LDA gives KSF (K2SiF6) (Fm-3m, cubic) an atomic volume of 13.1 Å^3/atom. In the lab, it shows a volume of 14.47 Å³/atom (diffraction).

MACE-MPA-0 (machine-learned potential) gives thiospinel cobalt(II,III) sulfide (uniaxial [001] strain of -0.75%) a strain energy of 0.399 meV per atom and a stress along the uniaxial loading direction (positive for tension) of -1.193 GPa.

r2SCAN predicts that fcc gold has an atomic volume of 17.6 Å^3/atom. Measurements on it find a volume of 16.88 Å³/atom (293 K, diffraction).

LDA predicts that RbTaO3 (Amm2) (remark: without LO-TO splitting) has a highest Γ-point phonon frequency of 512 cm⁻¹.

SevenNet-l3i5 (machine-learned potential) gives Pd2AuAgZn2 (P-6m2) a lowest zone-center optical phonon frequency (negative if imaginary) of -30.58 cm⁻¹.

r2SCAN gives a sheet of Nb2Se3Te (+3% biaxial strain in its plane) (remark: doubtful) a work function Φ of 5.61 eV.

r2SCAN gives ScGaGeSiO7 (P1) a lattice parameter a of 4.804 angstrom, a b lattice parameter of 5.181 angstrom, a lattice constant c of 5.306 angstrom, a mass density of 4.389 g/cm3, a mean nearest-neighbour distance of 1.741 angstrom and a shortest Ga–neighbor distance in the first coordination shell of 1.909 angstrom.

PBE gives O6PbSr2Ti (Fm-3m, cubic) a calculated energy gap of 1.98 eV.

PBEsol gives wurtzite beryllium telluride (P63mc, hexagonal) a mass density of 5.135 g/cm3, a mean nearest-neighbour distance of 2.427 angstrom, a lattice parameter a of 3.953 angstrom, a lattice constant c of 6.528 angstrom and an avg. NN distance at the Te site (4 neighbors) of 2.430 angstrom. As measured, BeTe (zincblende, F-43m) has a density of 5.09 g/cm³ (calculated (X-ray) density).

WC gives PdPtTe2 (Pmmm, orthorhombic) (uniaxial [001] strain of +3%) a mean density of states in a window of roughly ±0.2 eV centred on E_F of 0.246 states/eV per atom and a mean Fermi speed of 4.514 10⁵ m/s.

MACE-MPA-0 (machine-learned potential) predicts that GeTiO4 (P321) has a formation enthalpy of -2.47 eV atom⁻¹.

PET-OMat-S (machine-learned potential) gives Al4CuRu (I422, tetragonal) a second-order elastic constant C44 of 41.94 GPa and a Poisson's ratio from the Hill-averaged bulk and shear moduli of 0.323.

r2SCAN gives Ga2PAs (P3m1) (on the lattice of Al2PAs) an electron effective mass m* of 0.15 m_e.

r2SCAN gives InLiO (P4/mmm, tetragonal) (+1.5% biaxial strain in (001), no Poisson relaxation) a lowest zone-center optical phonon frequency (negative if imaginary) of 80.37 cm⁻¹.

rev-vdW-DF2 gives Br6PbSn (P312, trigonal) an atomic volume of 35.6 Å^3/atom.

PBEsol predicts that TaNbP4 (Cm) has an atomic volume of 15.6 Å^3/atom.